Simulation summary

rigid-ion Morse (force field) gives ordered Mg0.75Zn0.25O (P4/mmm) a G_VRH of 103.5 GPa, a Hill Young's modulus EH of 258.8 GPa, a relative energy E_rel (reference: R-3m structure) of 1.00 meV/atom, a Hill-averaged Poisson ratio of 0.251, a speed of sound (longitudinal, polycrystalline) of 8.347 km/s and a transverse elastic wave velocity in the polycrystal of 4.816 km/s.
r2SCAN predicts that Cd2SnO4 (Fd-3m) has a G_VRH of 41.05 GPa, a Hill Young's modulus EH of 112.7 GPa, a relative energy E_rel (reference: Pbam structure) of 131.7 meV/atom, a Hill-averaged Poisson ratio of 0.373 and a speed of sound (longitudinal, polycrystalline) of 5.417 km/s.
PET-OMat-S (machine-learned potential) predicts that SnGeSi14 (P-42m) has a G_VRH of 55.61 GPa, a Hill Young's modulus EH of 135.6 GPa, a stiffness matrix element C11 of 136.0 GPa, a stiffness matrix element C12 of 52.67 GPa, a stiffness matrix element C13 of 52.59 GPa and a stiffness matrix element C33 of 136.9 GPa.
Experiment gives YTaO4 (P2/c) a Young's modulus of 182 GPa (film, nanoindentation). MACE-MPA-0+D3(BJ) (machine-learned potential) predicts that YTaO4 (I-4m2) (remark: doubtful: the cell is unstable against strain in DFT) has a G_VRH of 36.42 GPa, a Hill Young's modulus EH of 101.7 GPa, a stiffness matrix element C11 of 293.0 GPa, a stiffness matrix element C12 of 101.7 GPa, a stiffness matrix element C13 of 123.7 GPa and a stiffness matrix element C33 of 196.2 GPa.
PET-OMAD-S (machine-learned potential) gives In3Al3PAs5 (P3m1) a G_VRH of 29.02 GPa, a Hill Young's modulus EH of 75.23 GPa, a stiffness matrix element C11 of 105.5 GPa, a stiffness matrix element C12 of 42.48 GPa, a stiffness matrix element C13 of 35.02 GPa and a stiffness matrix element C33 of 117.9 GPa.
PET-MAD-S 1.6 (machine-learned potential) gives HfWN (Cm) a G_VRH of 117.4 GPa, a Hill Young's modulus EH of 306.7 GPa, a Hill-averaged Poisson ratio of 0.307, a speed of sound (longitudinal, polycrystalline) of 5.206 km/s, a transverse elastic wave velocity in the polycrystal of 2.749 km/s and a Debye characteristic temperature from elastic data of 385.1 K.
PET-OMat-S (machine-learned potential) gives MnFeNi6 (Fm-3m) a G_VRH of 92.58 GPa, a Hill Young's modulus EH of 238.1 GPa, a stiffness matrix element C11 of 256.8 GPa, a stiffness matrix element C12 of 149.7 GPa, a stiffness matrix element C44 of 133.6 GPa and a Hill-averaged Poisson ratio of 0.286.
MEAM (force field) predicts that Fe2CoNi5 (Pmmm) has a G_VRH of 91.93 GPa and a Hill Young's modulus EH of 237.6 GPa.